Formula	Space group	Case	Functional	Remark	Result	experiment
NaCdPO4	#82	-1.5% (100) biaxial strain	GGA-PBEsol	without LO-TO splitting	maximum zone-center phonon frequency (no LO-TO splitting) 1002 cm^-1	-
PtAu3	#12	-	RPA@r2SCAN	-	formation energy from the elements 0.02 eV per atom	-
ordered Ta0.5Nb0.5Bi	#25	+1% (010) biaxial strain	GGA-PBEsol	-	average volume per atom 22.5 Å³ per atom	-
beta-V2O5	P21/m	-1.2% uniaxial strain along [100]	HSE06+D3(BJ)	without LO-TO splitting	maximum zone-center phonon frequency (no LO-TO splitting) 1162 cm^-1	unstrained V2O5 (P21/m): highest zone-centre phonon 1017 cm⁻¹ (powder, Raman spectroscopy)